Task: estimate the PET-OMat-S (machine-learned potential) result for BePbS₂ (I4/mcm).
Answer: volume 19.6 Å³ per atom

Q: What does DFT (PBEsol) give for N₂SiZn (P3m1) (+3.6% biaxial strain in the (0001) plane)?
A: The volume is 11.0 Å³ per atom.

Q: What does DFT (PBE) give for β-N₄Si₃ (remark: doubtful: it includes the strain energy of another functional's geometry)?
A: The formation energy is -1.15 eV per atom.
As measured, it has a formation enthalpy of -828 kJ/mol (powder, 298.15 K, fluorine combustion calorimetry).

Task: estimate the PBEsol+U result for Bi₂FeO₆Sc (R3) (+0.75% biaxial strain in the (0001) plane) (remark: not the ground state).
Answer: largest spin moment on one atom 4.240 μB